crystal & symmetry & method & result & experiment \\
\hline
Ca$_{3}$Cu$_{3}$AsP$_{2}$ & P6$_{3}$/mmc & HSE & calculated E$_{g}$ (direct) 1.34 eV & - \\
CoAuSe$_{2}$Br$_{4}$ & Fdd2 & HSE & calculated E$_{g}$ (direct) 1.38 eV & - \\
Cd$_{2}$AlPN$_{4}$ & I$\bar{4}$2m & r2SCANh & calculated E$_{g}$ (direct) 2.35 eV; density 5.91 g/cm^3; ΔE vs. competing phases 154 meV per atom & - \\
AuClF & Ibam & HSE & calculated E$_{g}$ (direct) 2.50 eV & - \\
Sr2MgGe2O7 & P-421m & HSE & calculated E$_{g}$ (direct) 5.54 eV & - \\
BiSeI & P3m1 & HSE06+D3 & calculated E$_{g}$ (direct) 1.95 eV; density 7.09 g/cm^3; ΔE vs. competing phases 25 meV per atom & BiSeI (Pnma): smallest direct gap 1.39 eV (film, room-temperature photoluminescence peak), density 7.16 g/cm³ (298 K, X-ray) \\
Lu$_{2}$Se$_{3}$ & Pnma & HSE & calculated E$_{g}$ (direct) 1.45 eV & - \\
RbVF$_{6}$ & F$\bar{4}$3m & HSE & calculated E$_{g}$ (direct) 5.23 eV & - \\